DFT results

ErZnAsO (R-3m, No. 166) was studied in r2SCAN (remark: doubtful: it includes the strain energy of another functional's geometry), where its ΔH_f equals -2.16 eV atom⁻¹.
Within HSE06, TaAgInSn (Pmmm, No. 47) is found to have a computed bandgap energy of 0.00 eV.
Sn3STe3Se2 (P1) was studied in rVV10 (remark: without LO-TO splitting), where its highest phonon wavenumber at q = 0 (without LO–TO splitting) equals 217 cm^-1.
HfZr3Ir4As4 (P-43m, No. 215) was studied in HSE06, where its effective mass of electrons equals 0.14 m_e.
Within LDA, TaV2 Laves phase (Fd-3m, No. 227) is found to have a cell volume per atom of 14.2 A^3/atom. In experiments on it, the volume is 15.29 Å³/atom (diffraction).
RuSi (F-43m, No. 216) was studied in PBEsol, where its total energy with respect to the CsCl structure type equals 1079 meV atom⁻¹.
Within r2SCAN+D3(BJ), Mg2OS (Pmmn, No. 59) is found to have a cell volume per atom of 13.5 A^3/atom.
Cs2MgH4 (I4/mmm) was studied in HSE06, where its calculated density equals 3.527 g/cc, its mean nearest-neighbour (NN) spacing equals 2.316 Å, its length of lattice vector a equals 4.302 Å, its c lattice constant equals 14.96 Å and its Mg-site bond length averaged over the 6 nearest neighbours equals 2.081 Å. Measurements on it find a = 4.326, c = 14.76 Å (X-ray and neutron powder diffraction at ambient conditions).
Cd2MgZn3Te6 (P1) was studied in PBEsol+U, where its computed bandgap energy equals 1.12 eV.
ScInS2 (P63/mmc, No. 194) was studied in rev-vdW-DF2, where its computed direct band gap equals 1.423 eV.
Ba2La2O2S3 (C2/m, No. 12) was studied in vdW-DF, where its computed bandgap energy equals 2.40 eV.
Ta2Nb2AsBi3 (Pmm2, No. 25) was studied in r2SCAN+D3(BJ)-ATM+SOC, where its density of states N(E) averaged over approximately E_F ± 0.2 eV equals 0.262 states/eV per atom.
Within HSEsol, TaW (Cmme, No. 67) is found to have a cell volume per atom of 16.5 A^3/atom.
PdPt2Bi2 (R-3m, No. 166) (+2% biaxial strain in the (0001) plane, other dimensions held) was studied in PBEsol (remark: without LO-TO splitting), where its highest phonon wavenumber at q = 0 (without LO–TO splitting) equals 157 cm^-1.
Within HSE06, RuPtCuAl3 (I4/mmm) is found to have a shear sound speed (polycrystalline) of 3.349 km s⁻¹ and a Debye temperature from elastic wave velocities of 467.1 K.
Within r2SCAN+D3(BJ), GeGaAsS (P3m1, No. 156) is found to have a ΔH_f of -0.41 eV atom⁻¹.
YLa2Al2 (Cmmm, No. 65) was studied in rVV10, where its density of states N(E) averaged over approximately E_F ± 0.2 eV equals 1.472 states/eV per atom.
Within r2SCAN, CsCl-type InLa (Pm-3m) is found to have a B_0 of 51 GPa.
AuCdCuZn (F-43m) was studied in MS2, where its density of states N(E) averaged over approximately E_F ± 0.2 eV equals 0.245 states/eV per atom and its Fermi-surface average of v_F equals 13.81 10⁵ m/s.
RbNa2P (R-3m, No. 166) was studied in LDA (remark: without LO-TO splitting), where its highest phonon wavenumber at q = 0 (without LO–TO splitting) equals 228 cm^-1.
Within r2SCAN, Zn2TiPbO6 (R3, No. 146) (remark: doubtful) is found to have a directionally averaged hole effective mass (harmonic mean) of 2.441 m_e.
MgBi4O8 (P-1, No. 2) was studied in HSE06, where its computed bandgap energy equals 1.99 eV.
Within PET-MAD-S 1.6 (machine-learned potential), Cu2HgGeTe2SSe (Cm) is found to have a lowest zone-center optical phonon frequency (negative if imaginary) of 31.99 cm^-1.
C40 VSi2 (-2.4% uniaxial strain along [11-20]) was studied in LDA, where its cell volume per atom equals 12.0 A^3/atom. Experiment gives unstrained VSi2 (P6422) a volume of 12.82 Å³/atom (diffraction).
Within WC, FePt2Ni (P4/mmm) is found to have a ΔH_f of -0.18 eV atom⁻¹.
Within rVV10, BiSbSTeSe (Cm, No. 8) (+1% biaxial strain in the (100) plane) is found to have a cell volume per atom of 30.6 A^3/atom.
Within PBEsol, LiCdInSe3 (Cm) (-1.2% biaxial strain in the (001) plane) (remark: doubtful) is found to have a total (electronic + ionic) dielectric constant of 9.9.
Na3TaSe3S (Cm, No. 8) was studied in r2SCAN, where its directionally averaged hole effective mass (harmonic mean) equals 1.880 m_e, its highest zone-center phonon frequency of the computed cell equals 413.3 cm^-1 and its alloy formation enthalpy from the I-42m parent compounds Na3TaS4 and Na3TaSe4 equals -0.148 meV atom⁻¹.
Ta2O5 (Cmmm) (started as P2/m) was studied in r2SCAN, where its ΔH_f equals -3.07 eV atom⁻¹. Experiment gives Ta2O5 (phase not stated) a formation enthalpy of -2050 kJ/mol (298 K).
Within PET-MAD-S 1.6 (machine-learned potential), Ca2Sn2SbP (P4mm, No. 99) is found to have a B_0 of 41 GPa.
Within HSE12s, RuAlO4 (P21/c, No. 14) (remark: doubtful) is found to have a computed bandgap energy of 1.17 eV.
orthorhombic SiS2 (-3% uniaxial strain along [100]) was studied in PBEsol+D3(BJ) (remark: doubtful: it relaxed to a cell whose proportions differ from the given one's by over 8%), where its lowest zone-center optical phonon frequency (negative if imaginary) equals 97.85 cm^-1.